| Compound | Symmetry | measured | Theory | Result |
|---|---|---|---|---|
| cubic SrF2 | Fm-3m | C44 31.7 GPa (single crystal) | AM05 | elastic stiffness constant C33 121 GPa; elastic stiffness constant C44 31.1 GPa; elastic stiffness constant C66 31.1 GPa |
| A15 SnV3 | - | volume 15.23 Å³/atom (diffraction) | MACE-MPA-0 (a learned potential that was trained on PBE), at its own relaxed structure and not DFT's | atomic volume 15 A^3/atom |
| monoclinic Cu3KS2 | No. 12 | - | r2SCAN meta-GGA | formation enthalpy -0.6 eV/atom |
| D023 HfAl3 | I4/mmm | - | vdW-DF3-opt2 | atomic volume 17 A^3/atom |